Compound, Symmetry, Case, Functional, Result, measured
NbRh₂Al₃, P4/mmm, "(110) facet, 8.3 Å film", r2SCAN+SOC, density of states within about 0.2 eV of the Fermi level 0.610 states/eV per atom, -
cobalt monogermanide, Pnma, -, DFT-PBEsol, density of states within about 0.2 eV of the Fermi level 0.797 states/eV per atom, -
M-type LuTaO4, C2/c, -, DD-RSH-CAM, computed widest gap near the Fermi level 7.079 eV; computed gap between filled and empty levels 7.079 eV, -
MgBeZnTe₃, P3m1, "(112̄0) facet, 6.4 Å film", DFT-PBEsol, ionization energy 5.45 eV, -
K₄RhO₅, I4, -, DFT-HSE06, lattice constant a 8.095 Å; lattice constant c 5.423 Å, -
lanthanum(III) sulfide, R3̄c, -, DFT (LDA), volume 27.9 Å³/atom, La2S3 (Pnma): volume = 25.78 Å³/atom (diffraction)
Sc₂Te, -, "(100) film, about 8 Å thick, with Hf for the outermost Sc", DFT (LDA), work function 3.57 eV, -
Sb₂SSe₂, R3̄m, "sheet, 1 layer", rev-vdW-DF2, electron affinity 5.05 eV, -
Nb₃Ru₄Al, P4/mmm, "(110) facet, 6.5 Å film", DFT-r2SCAN, surface energy 2.28 J/m2, -
bismuth tetroxide, P1̄, "Re_Bi (6-fold site), 1 in 12", DFT-HSE06, substitution energy -3.41 eV, -
Y3InN2, P63/mmc, "neutral Y interstitial, 36-atom cell, from the pure elements", DFT-r2SCAN, formation energy 1.35 eV, -
MgAg₂AsS₄, I4̄, "V_As (q = 0), 32-atom cell, from the pure elements", DFT-PBEsol, formation energy 1.98 eV, -